Calculated properties

Calculations on AgScSe2 in P3m1, trigonal with HSE06 yield a computed direct gap E_g^dir of 2.45 eV.

Calculations on Ca3PbSe4 in Pmmm, orthorhombic with HSE06 yield a computed direct gap E_g^dir of 2.57 eV.

With HSE06, we obtain for ordered In0.5Ga0.5N in P3m1, trigonal a computed direct gap E_g^dir of 1.45 eV, a computed band-gap energy (incl. SOC) of 1.44 eV, a calculated density of 6.59 g/cc and an energy above the convex hull of competing phases of 119 meV per atom. In experiments on In0.5Ga0.5N (alloy, wurtzite, P63mc), the band gap is 1.75 eV (film, 295 K, optical absorption).

With HSE06, we obtain for CuMg3O4 in I4/mmm, tetragonal a computed direct gap E_g^dir of 1.88 eV.

Calculations on Y2MnFeO6 in P21/c with HSE06 yield a computed direct gap E_g^dir of 2.23 eV and a computed band-gap energy (incl. SOC) of 2.21 eV.

Calculations on Sc2OSe2 in P21/c with HSE06 yield a computed direct gap E_g^dir of 2.26 eV.

With r²SCANh, we obtain for Al2BP3O12 in P6_3/m, hexagonal a computed direct gap E_g^dir of 7.94 eV, a calculated density of 3.02 g/cc and an energy above the convex hull of competing phases of 13 meV per atom.

Calculations on cubic ZrOS with HSE06 yield a computed direct gap E_g^dir of 4.24 eV and a computed band-gap energy (incl. SOC) of 3.49 eV.

With HSE06, we obtain for Ba3GaN3 in P6_3/m, hexagonal a computed direct gap E_g^dir of 1.28 eV and a computed band-gap energy (incl. SOC) of 1.17 eV.

With HSE06, we obtain for Ga4GeSb2Se in I-4, tetragonal a computed direct gap E_g^dir of 0.82 eV.

With HSE06, we obtain for BaMg2Ga2N4 in P4/m, tetragonal a computed direct gap E_g^dir of 2.88 eV, a computed band-gap energy (incl. SOC) of 2.86 eV, a calculated density of 5.29 g/cc and an energy above the convex hull of competing phases of -22 meV per atom.

Calculations on CdAl4Sb4S in R3m, rhombohedral with HSE06 yield a computed direct gap E_g^dir of 1.34 eV.

Calculations on Cu2In2SeS3 in C2 with HSE06 yield a computed direct gap E_g^dir of 1.18 eV, a calculated density of 4.94 g/cc and an energy above the convex hull of competing phases of 4 meV per atom. Experimentally, CuInSe0.5S1.5 (alloy, I-42d) has a band gap of 1.33 eV (film, 295 K, optical transmission).

With PBE0, we obtain for Ti3GeO8 in P2/m a computed direct gap E_g^dir of 4.02 eV, a calculated density of 4.74 g/cc and an energy above the convex hull of competing phases of 27 meV per atom.

Calculations on Mg2ZnP2 in P3m1, trigonal with HSE06 yield a computed direct gap E_g^dir of 2.24 eV.

With HSE06, we obtain for luzonite Ga3AlAs4 in P-43m a computed direct gap E_g^dir of 1.75 eV. Experimentally, Ga0.75Al0.25As (alloy, F-43m) has a band gap of 1.81 eV (film, 300 K, direct, reflectivity).